Computed values

r2SCANh, Reuss's bound, as under hydrostatic pressure gives 3R-copper(I) chromite a bulk modulus of 166 GPa. Measurements on it find a bulk modulus of 156 GPa (delafossite, powder, 298 K, 3rd-order Birch-Murnaghan fit, high-pressure XRD).

r2SCAN+rVV10, Reuss's bound, as under hydrostatic pressure gives cobalt dibromide in P-3m1 a bulk modulus of 22 GPa. In experiments on it, the bulk modulus is 24.9 GPa.

rVV10 predicts that α-scandium has a bulk modulus of 57 GPa. When Sc (P63/mmc) is measured, the bulk modulus is 56.6 GPa (CRC Handbook value).

B3LYP gives wurtzite zinc(II) sulfide a bulk modulus of 68 GPa. In the lab, ZnS (P63mc) shows a bulk modulus of 76 GPa (single crystal).

revPBE+D3 gives rock-salt LiCl in Fm-3m a bulk modulus of 38 GPa. Experimentally, it has a bulk modulus of 29.8 GPa.

BLYP predicts that rock-salt silver monochloride has a bulk modulus of 35 GPa. When AgCl (Fm-3m) is measured, the bulk modulus is 44.03 GPa.

r2SCAN gives alpha-beryllium dihydride in Ibam a bulk modulus of 26 GPa.

r2SCAN gives langasite-type calcium tantalum gallium silicate a bulk modulus of 113 GPa.

RPBE, under hydrostatic pressure gives geikielite (magnesium titanium trioxide) in R-3 a bulk modulus of 145 GPa. As measured, it has a bulk modulus of 161 GPa (single crystal, high-pressure single-crystal X-ray diffraction).

B3LYP gives NaBH4 in P42/nmc a bulk modulus of 18 GPa. As measured, NaBH4 (P42/nmc) has a bulk modulus of 22.2 GPa (tetragonal).

BEEF-vdW, Reuss's bound, as under hydrostatic pressure predicts that O'3-sodium nickel dioxide in C2/m has a bulk modulus of 100 GPa. In experiments on NaNiO2 (C2/m), the bulk modulus is 119.6 GPa (monoclinic Jahn-Teller distorted layered, 290 K, high-pressure neutron powder diffraction).

B3LYP, Reuss's bound, as under hydrostatic pressure gives triclinic cupric tungstate a bulk modulus of 40 GPa. In experiments on it, the bulk modulus is 139 GPa (triclinic cuproscheelite, high-pressure powder x-ray diffraction).

LDA gives bixbyite In2O3 in Ia-3 a bulk modulus of 174 GPa. Measurements on it find a bulk modulus of 194.24 GPa (cubic).

HSE06+D3 predicts that γ-tritin tetranitride has a bulk modulus of 210 GPa. When it is measured, the bulk modulus is 149 GPa (γ, spinel, equation of state).

optB86b-vdW gives galaxite (manganese(II) aluminate) a bulk modulus of 188 GPa. As measured, it has a bulk modulus of 200 GPa (single crystal, Brillouin scattering).

r2SCAN0 predicts that NaCl-type ytterbium(II) sulfide has a bulk modulus of 62 GPa. In the lab, it shows a bulk modulus of 74 GPa.